DFT results

| crystal | symmetry | system | lab value | method | remark | result |
|---|---|---|---|---|---|---|
| Ni5Ga3 | Cmmm | ε_[100] = +3%, uniaxial | Ni5Ga3 (Cmmm): a = 6.72, b = 7.53, c = 3.77 Å (diffraction, on the paper's own axes) | PBE | - | lattice parameter a 6.980 Å; unit-cell edge length b 7.468 Å; unit-cell parameter c 3.705 Å; ρ 8.643 g/cm3; average nearest-neighbor distance ⟨d_NN⟩ 2.480 Å; smallest first-neighbour distance of gallium 2.439 Å |
| MgPbHfTiO6 | Amm2 | at p = 6 GPa | - | GLLB-SC | - | harmonic mean of the directional hole effective masses 0.775 m0 |
| V4GeSn3 | Cm | - | - | WC | doubtful: it includes the strain energy of another functional's geometry | heat of formation 0.26 eV atom⁻¹ |
| ZnSiN2 | P3m1 | - | - | optB88-vdW | - | softest optical mode frequency at q = 0 (negative if unstable) 170.7 cm⁻¹ |
| 15R-ZnS | R3m | input structure: variant 2 in space group R3m | a = 3.822, c = 46.79 Å (SiC-type polytype, c = 46.79 A); ZnS (phase not stated): density = 4.09 g/cm³ (Irtran 2) | PBE | - | ρ 4.007 g/cm3; average nearest-neighbor distance ⟨d_NN⟩ 2.357 Å; lattice parameter a 3.849 Å; unit-cell parameter c 47.22 Å; minimum pair distance r_min around Zn sites 2.357 Å |
| CaCdAsI | Pmm2 | at p = 1 GPa | - | GLLB-SC | doubtful | harmonic mean of the directional hole effective masses 1.925 m0 |
| Ba3Sn2 | P43212 | +0.5% uniaxial strain along [001] | - | PBEsol | - | volume per atom 38.1 A^3/atom |
| AlBNP | P-6m2 | +1% (0001) biaxial strain | - | PBE+D3(BJ) | - | lattice parameter a 3.189 Å; unit-cell parameter c 6.505 Å; ρ 2.400 g/cm3; average nearest-neighbor distance ⟨d_NN⟩ 1.841 Å; smallest first-neighbour distance of nitrogen 1.841 Å; maximum distance from N to its first-shell neighbors 1.841 Å |
| Ga7AlN8 | Cm | - | - | r2SCAN | - | mean distance d_avg of the 4 nearest atoms from the Ga site 1.947 Å |
| LiPt4Au2Cd | Pmmm | - | - | PBEsol | - | average DOS within approximately ±0.2 eV of the Fermi level 0.498 states/eV per atom |
| Mn4Sb2Sn2O13 | P1 | - | - | PBE+U | - | maximum spin magnetic moment on a single atom 4.620 Bohr magnetons |
| ScNbAs2 | P-6m2 | at p = 7.5 GPa | - | PBEsol | - | volume per atom 17.6 A^3/atom |